Calculated properties

We ran PET-OMat-S (machine-learned potential) on TiSn4C5 (P3m1, no. 156) and found that its volume is 15.8 Å³ per atom. When LaY3Ge2Mo2O16 (C2, no. 5) (-1.5% biaxial strain in the (010) plane) is calculated with r²SCAN, the volume is 12.1 Å³ per atom. When ScGe2BiTe5 (P3m1, no. 156) is calculated with r2SCAN+rVV10, the volume is 29.7 Å³ per atom. When MgMnSn (P4/nmm) (spins ferromagnetic) is calculated with PBEsol, the volume is 18.7 Å³ per atom. We ran HSE06 on K6O2ClBr (Cmmm, no. 65) and found that its volume is 28.0 Å³ per atom. We ran PBEsol on V8CrMo3 (C2/m, no. 12) (+1.5% biaxial strain in the (100) plane) and found that its volume is 13.5 Å³ per atom. We ran EAM (force field) on TaPt3 (Pm-3m, no. 221) and found that its volume is 15.8 Å³ per atom. When TaPt3 (Pmmn) is measured, the volume is 15.39 Å³/atom (diffraction). We ran MACE-MPA-0 (machine-learned potential) on Fe3Co (Immm) (+3% biaxial strain in the (010) plane) and found that its volume is 12.2 Å³ per atom. We ran SevenNet-l3i5 (machine-learned potential) on AlAsO4 (C2221, no. 20) (-1% biaxial strain in the (001) plane) and found that its volume is 16.0 Å³ per atom. In experiments on unstrained AlAsO4 (P3121), the volume is 13.61 Å³/atom (173 K, diffraction). When Sr2CoCuP2 (P-6m2) is calculated with r²SCAN, the volume is 20.1 Å³ per atom. We ran SevenNet-l3i5 (machine-learned potential) on PdFe4 (C2/m) and found that its volume is 12.6 Å³ per atom. We ran PET-OMAD-S (machine-learned potential) on CsRbBrI (P4/mmm, no. 123) (-1% uniaxial strain along [100]) and found that its volume is 48.4 Å³ per atom. We ran r2SCAN-L on AuPb (P63/mmc, no. 194) and found that its volume is 26.3 Å³ per atom. We ran r2SCAN+D3(BJ) on Sc2Si4O11 (P-1, no. 2) (+1.6% uniaxial strain along [100]) and found that its volume is 14.4 Å³ per atom. We ran r²SCAN on LiAgHgTaTe4 (P222, no. 16) and found that its volume is 38.5 Å³ per atom. When CuInSn (F-43m, no. 216) (+1% uniaxial strain along [100]) is calculated with PET-MAD-S 1.6 (machine-learned potential), the volume is 21.4 Å³ per atom.